Q: What does r²SCAN give for ThSc8Ge2S8 (space group P2/m, no. 10)?
A: The volume is 20 Å³ per atom.

Task: estimate the r2SCANh result for Ba6SrCuSn8O24 (space group Cmcm).
Answer: volume 14 Å³ per atom

Q: What does r²SCAN give for Pd5Ba (space group Pnma, no. 62)?
A: The volume is 21 Å³ per atom.

Q: What does r²SCAN give for Ni2SiP (space group P21/m, no. 11)?
A: The volume is 12 Å³ per atom.

Task: estimate the r²SCAN result for W2TaHfC4 (space group P-3m1, no. 164).
Answer: volume 11 Å³ per atom

Task: estimate the r²SCAN result for dimanganese arsenide (space group P4/nmm, no. 129).
Answer: volume 16 Å³ per atom
When it is measured, the volume is 14.86 Å³/atom (diffraction).

Task: estimate the r²SCAN result for AlGa2Hf (space group P4/mmm, no. 123).
Answer: volume 17 Å³ per atom

Q: What does r2SCAN+rVV10 give for Ag2CdSnSeS3 (space group Cm)?
A: The volume is 25 Å³ per atom.

Task: estimate the HSE06 result for Ca2B2S5 (space group C2/c).
Answer: volume 19 Å³ per atom

Q: What does r²SCAN give for Cu7S4 (space group P63/mmc, no. 194) (non-spin-polarized)?
A: The volume is 17 Å³ per atom.
In the lab, Cu7S4 (Pnma) shows a volume of 15.48 Å³/atom (diffraction).

Q: What does r²SCAN give for U4MnN8 (space group P4/mmm, no. 123)?
A: The volume is 12 Å³ per atom.

Task: estimate the r2SCAN-L result for Ag12Pd3Mg2Ba2 (space group R-3m, no. 166).
Answer: volume 21 Å³ per atom